First-principles data

PaScRu2 in Fm-3m, cubic by r2SCAN+rVV10 → mass per unit volume 10.93 g/cm3, atomisation energy per atom 6.64 eV atom⁻¹, electronic density of states at the Fermi level N(EF) 0.797 per eV per atom
Ba3FeSbO7 in Cmcm, orthorhombic by r2SCAN+U → mass per unit volume 6.55 g/cm3, energy relative to the most stable decomposition products -32 meV atom⁻¹
TmNiSb in F-43m, (100) surface, no spin by r²SCAN (remark: may be polar) → surface energy per unit area 1.42 J m-2
Ti5Si2Sb in I4/mcm, tetragonal, species: N2 O2 by r²SCAN → energy release (−ΔE) on reactive uptake of N2 6.89 eV per molecule, gravimetric N2 uptake in the first step 1.7 %, energy release (−ΔE) on reactive uptake of O2 10.77 eV per molecule, gravimetric O2 uptake in the first step 1.9 %
Mg2ScCr3S8 in R-3m, rhombohedral by r²SCAN → calculated E_gap 1.55 eV
Hf4Zr3B2C4N2 in C2/m, no spin by r²SCAN → atomic volume 13.7 Å^3/atom
BaSr3Bi2O in I4mm, tetragonal by HSE → formation enthalpy -1.63 eV atom⁻¹
La3YSc4O12 in Pm, monoclinic by DD-RSH-CAM with spin-orbit coupling → calculated E_gap 7.27 eV
RbSbB2O6 in Pmn2_1, orthorhombic by G₀W₀@r2SCAN, before the exciton → calculated QP gap Eg (G₀W₀, no e–h interaction) 6.39 eV
WOs3 in P63/mmc by r²SCAN → magnetic moment per atom 0.00 μB per atom
zinc-blende CdSe in F-43m by r²SCAN → atomic volume 28.8 Å^3/atom [expt.: CdSe (P63mc): volume 28.05 Å³/atom (diffraction)]
ZrPd6Zn in P4/mmm, tetragonal by r²SCAN → atomic volume 15.3 Å^3/atom
CuBe15S16 in I-42m, tetragonal by HSE → calculated E_gap 1.00 eV
Sb8Te3 in R-3m by r2SCAN+D4 → magnetic moment per atom 0.00 μB per atom
pyrochlore lutetium stannate by r2SCANh → calculated E_gap 4.38 eV
scandium(III) selenide(010) in Fddd, orthorhombic by r²SCAN → surface energy per unit area 0.47 J m-2
ruthenium ditelluride in Pa-3, cubic by HSE → calculated E_gap 0.70 eV [expt.: band gap 0.39 eV (single crystal, optical absorption)]
CaCu6Si2 in P4/mmm by r²SCAN (remark: +1.36 eV on another face) → difference in adsorption energies (H minus S) at the r²SCAN level 1.74 eV
Ba2RhGa in R3m, rhombohedral by r2SCAN+rVV10 → calculated E_gap 0.00 eV
Ti3WC4 in R-3m by r²SCAN → magnetic moment per atom 0.00 μB per atom
La2ThO4Te in P4/mmm, tetragonal by r²SCAN → K0 98 GPa
Hf4VO8 in C2/m, monoclinic by r2SCAN+U+rVV10 → mass per unit volume 9.04 g/cm3, energy relative to the most stable decomposition products 483 meV atom⁻¹, electronic density of states at the Fermi level N(EF) 0.22 per eV per atom
TaMoReS6 in P1, triclinic by r2SCAN+rVV10 → K0 57 GPa
ordered CdTe0.875Se0.125 in F-43m, cubic, bromine interstitial by r2SCAN+rVV10, against HSE06's band edges → position of the defect's donor level below E_CBM 0.58 eV, acceptor level above the VBM 0.82 eV, deepest defect energy level (above the VBM or below the CBM, whichever is closer) 0.58 eV